* trippkeite copper(II) metaarsenite: vdW-DF2 (remark: in its own antiferromagnetic order) total magnetic moment per atom 0.00 μB/atom [lab value: net moment = 0.15 μB/atom (at 1.85 K, by SQUID magnetometry, on randomly oriented crystals)]
* GGG (gadolinium gallium garnet): r2SCAN+D4 (remark: in its own antiferromagnetic order) total magnetic moment per atom 0.00 μB/atom
* Heusler Co₂TiGa: PBE0 (remark: in its own antiferromagnetic order) total magnetic moment per atom 0.00 μB/atom [lab value: saturation moment per atom = 0.188 μB (at 4.2 or 5 K)]
* Cu₂CoSnS₄ (copper cobalt tin sulfide) [I4̄2m, No. 121]: BLYP (remark: in its own antiferromagnetic order) total magnetic moment per atom 0.00 μB/atom
* C15 ZrMo2 [Fd-3m]: vdW-DF-cx total magnetic moment per atom 0.00 μB/atom
* Gd₄GaSbS₉ [Aea2, No. 41]: DFT-HSE06 (remark: in its own antiferromagnetic order) total magnetic moment per atom 0.00 μB/atom
* Ce₂O₃ (cerium sesquioxide) [P3̄m1, No. 164]: r2SCANh (remark: in its own antiferromagnetic order) total magnetic moment per atom 0.00 μB/atom
* GdPd [Cmcm, No. 63]: BLYP (remark: in its own antiferromagnetic order) total magnetic moment per atom 0.00 μB/atom
* Magnéli phase V₅O₉: rev-vdW-DF2 total magnetic moment per atom 0.50 μB/atom
* CrF2 [P21/c]: revPBE+D3 (remark: D3 may have made this false; in its own antiferromagnetic order) total magnetic moment per atom 0.00 μB/atom
* D03 triiron silicide: BEEF-vdW total magnetic moment per atom 1.31 μB/atom [lab value: saturation moment per atom = 1.15 μB (D0_3, polycrystal, 300 K, MPMS magnetometry)]
* hexagonal chromium monohydride [P6₃/mmc, No. 194]: LAK (remark: in its own antiferromagnetic order) total magnetic moment per atom 0.00 μB/atom
* cubic cobalt diselenide [Pa3̄, No. 205]: revPBE total magnetic moment per atom 0.31 μB/atom
* cubic gadolinia: DFT-r2SCAN total magnetic moment per atom 0.00 μB/atom
* CeCoIn₅ [P4/mmm, No. 123]: RPBE total magnetic moment per atom 0.12 μB/atom
* CsCl-type HoRh: AM05 (remark: 4f moments left out) total magnetic moment per atom 0.00 μB/atom
* Pb₂MnO₄ [P4̄2₁c, No. 114]: MS2 (remark: in its own antiferromagnetic order) total magnetic moment per atom 0.00 μB/atom
* KFeO₂ (potassium ferrite) [Pbca, No. 61]: PBE+D3 (remark: in its own antiferromagnetic order) total magnetic moment per atom 0.00 μB/atom
* 6H-B phase of Ba₃NiSb₂O₉: DFT-PBEsol (remark: in its own antiferromagnetic order) total magnetic moment per atom 0.00 μB/atom
* DyFeO3 [Pnma]: r2SCAN+D4 (remark: in its own antiferromagnetic order; 4f moments left out) total magnetic moment per atom 0.00 μB/atom
* TiN (titanium nitride): revTPSS total magnetic moment per atom 0.00 μB/atom
* Fe₂Ge₃ [P4̄c2, No. 116]: rVV10 total magnetic moment per atom 0.00 μB/atom
* inverse spinel NiFe2O4 [Imma]: r2SCAN+D4 total magnetic moment per atom 0.29 μB/atom [lab value: NiFe2O4 (inverse spinel, Fd-3m): saturation moment per atom = 0.329 μB (extrapolated to 0 K)]
* C14 Laves phase NbFe2 [P63/mmc]: vdW-DF-cx total magnetic moment per atom 0.14 μB/atom